Simulation summary

Measurements on LaZn (Pm-3m) find a volume of 26.37 Å³/atom (diffraction). With DFT (LDA), we obtain for cubic LaZn (space group Pm-3m) a volume of 24.2 Å³/atom.